Computed values

KTaO2(OH)2 (#40) | G₀W₀@r²SCAN | minimum direct G0W0 band gap (r2SCAN starting point) 5.58 eV | G₀W₀/r²SCAN gap difference E_g(direct) − E_g(fundamental) 0.29 eV
KNaTa2S4 (#164), temperature: 300 | Boltzmann equation in r²SCAN | r2SCAN BTE lattice thermal conductivity at 300 K, averaged over x, y and z 16.76 W m-1 K-1
LiLa2FeO6 (#148) | DFT-r2SCAN | D_calc 6.46 g/cm³ | energy relative to competing phases -73 meV per atom | cohesive energy (E_coh) 5.89 eV/atom
B2 CoAl | DFT-r2SCAN | ρ(300 K) for 8 nm × 8 nm wire from r2SCAN 36.1 μΩ·cm
LiGa(CN2)2 (#21) | rev-vdW-DF2 | volume per atom 12.9 A^3/atom
Pb2O(SeO3) (#12) | r²SCAN+rVV10 | magnetization M 0.00 μB per atom
LiGaGeO4 (#82), temperature: 300 | PET-MAD, anharmonic (SCPH), static frequency at 300 K, on a structure that the potential relaxed and DFT didn't | static frequency of the lowest Γ-point optical phonon at 300 K from SCPH with a machine-learned potential 201 cm⁻¹
Ba2HfS4 (#139) | DFT-r2SCAN | electron effective mass 0.29 m_e
GaTeCl (#58) | DFT-HSE06 | computed electronic band gap 3.08 eV
NiGe2S2 (#14) | DFT-r2SCAN | D_calc 5.22 g/cm³ | energy relative to competing phases 57 meV per atom | cohesive energy (E_coh) 3.98 eV/atom | density of states at the Fermi level 0.19 per eV per atom
BiSbO3 (#14) | DFT-PBEsol | volume per atom 17.2 A^3/atom
SnO (P21/c), start: r²SCAN | GW (G₀W₀@r²SCAN) | computed electronic band gap 2.30 eV [measured: SnO (P4/nmm): band gap 0.7 eV (indirect, optical absorption)]
LiCuO2 (#92) | DFT-r2SCAN | ion-clamped dielectric constant 11.24
TlAuZrTe3 (#36) | DFT-HSE06 | computed electronic band gap 0.72 eV
CsSnF3 (#160) | rev-vdW-DF2 | volume per atom 22.3 A^3/atom [measured: CsSnF3 (P21/c): volume 22.72 Å³/atom (296 K, diffraction)]
rhombohedral KIO3 | DFT-r2SCAN | frequency of the highest optical mode at q = 0 neglecting LO–TO splitting 746 cm⁻¹ | absolute Raman efficiency of the dominant line in the 120–400 cm⁻¹ window 68.7 10⁻⁹ per cm and steradian | total Raman dS/dΩ (non-LO modes, 120–400 cm⁻¹) 162.0 10⁻⁹ per cm and steradian | area of the dominant Raman band in the 120–400 cm⁻¹ window normalised to the whole-spectrum area 2 %